Calculated properties

When NbN (phase not stated) is measured, the formation enthalpy is -237.42 kJ/mol (298 K). When WC-type niobium nitride is calculated with DFT-PBEsol, the E_f is -1.37 eV atom⁻¹.

We ran DFT-PBE on a Zn-on-Al substitution in MgAl2 [I4_1/amd] (biaxial ε∥ = +1.5% on (001), doping level 1/16) (remark: doubtful: it includes the strain energy of another functional's geometry) and found that its substitution energy is -0.05 eV.

We ran DFT-PBEsol on the (110) surface plane of TiRu2Al [P4/mmm] (t_film = 10.7 Å) and found that its DOS within ~0.2 eV of EF is 0.674 states/eV per atom.

We ran DFT (LDA) on a Sn-on-Mo substitution (site 2 of 2) in δ-molybdenum mononitride [P6_3mc] (substitution level 1/16) and found that its DOS within ~0.4 eV of EF is 0.447 states/eV per atom.

When a 2D sheet of AlB3N4 is calculated with HSEsol, the computed electronic band gap is 5.19 eV.

We ran rev-vdW-DF2 on a 2D sheet of ordered GeS0.5Se0.5 [Pmc2_1] (2-layer) and found that its energy of cleavage is 0.51 J m-2.

We ran DFT-r2SCAN on HgSiN2 [P3m1] (remark: doubtful) and found that its DOS within ~0.2 eV of EF is 0.067 states/eV per atom.

When TiVMo2S8 [P-1] is calculated with rVV10, the average distance between Ti and its 6 nearest neighbours is 2.431 Å.

When a 2D sheet of molybdenum disulfide is calculated with HSE06@PBE, the ionization potential (IP) is 6.04 eV.

We ran DFT (LDA) on ordered PtS0.5SeTe0.5 [P3m1] and found that its DOS within ~0.4 eV of EF is 0.289 states/eV per atom.

We ran DFT-PBEsol on the (10-11) surface plane of dibarium nitride [R-3m] (t_film = 10.1 Å) and found that its DOS within ~0.2 eV of EF is 0.517 states/eV per atom.

In the lab, GaS (2H hexagonal, P63/mmc) shows a band gap of 2.7 eV (few layers, 5 layers, spectroscopic imaging ellipsometry). When a 2D sheet of hexagonal gallium(II) sulfide (2-layer) is calculated with PBE+D3, the computed electronic band gap is 2.07 eV.

When Al6AgAu [P4/mmm] is calculated with DFT-PBE, the average volume per atom is 16.8 Å³ per atom.

We ran DFT-PBEsol on a Sb-on-Te substitution (site 2 of 3) in ordered Cd0.75Hg0.25S0.25Te0.75 [Pm] (substitution level 1/12) and found that its unit-cell parameter a is 7.392 Å, its unit-cell parameter b is 4.452 Å, its lattice constant c is 7.719 Å, its average bond length at the dopant site (4 nearest neighbors) is 2.743 Å and its relative change in mean atomic volume is -0.256 %.

We ran DFT-r2SCAN on Ga substituting for Ge (next to 2 S and 2 Se) in Ge2SSe3 [C2] (1 in 12) (remark: doubtful: the moment doesn't fit the electron count, so bands are partly filled on this k-mesh) and found that its total spin magnetic moment of the cell is 0.788 μB and its largest on-site spin moment is 0.067 μB.

When ScVSi2 [Pmn2_1] is calculated with DFT-PBE, the E_f is -0.61 eV atom⁻¹.

We ran DFT (LDA) on a 2D sheet of CdCl2-type nickel chloride [R-3m] (2-layer) and found that its ionization potential (IP) is 6.28 eV.

We ran LAK on the (11-20) surface plane of ordered Mg0.5Zn0.5Se [R3m] (t_film = 8.3 Å) and found that its ionization potential (IP) is 6.38 eV.

When a thin (110)-oriented layer of scandium monoselenide (~12 Å thick, outermost Se replaced by Te) is calculated with DFT-PBE, the computed electronic band gap is 0.00 eV.

When the (010) surface plane of ordered Sn0.5Ge0.5O2 [Cmmm] (t_film = 6.6 Å) is calculated with RPBE, the conduction band minimum below the vacuum level is 6.10 eV.

When Ta2Nb4N3 [C2/m] is calculated with DFT-PBE, the DOS within ~0.4 eV of EF is 0.398 states/eV per atom.

When a neutral Te interstitial in rhombohedral Sb2Te3 [R-3m] (under +3% of biaxial strain in the (0001) plane, 35-atom cell, Te-rich) is calculated with PBEsol+D3(BJ) (remark: doubtful: it includes the strain energy of another functional's geometry), the formation energy is 1.90 eV.

We ran WC on the (110) surface plane of Nowotny–Juza lithium zinc phosphide (t_film = 6.1 Å) and found that its computed min. direct gap is 1.291 eV.

When an Ag-on-Zn substitution in ordered Mg0.5Zn0.5SiO3 [R3] (substitution level 1/4) is calculated with SevenNet-0+D3(BJ) (machine-learned potential), the substitution energy is 3.52 eV.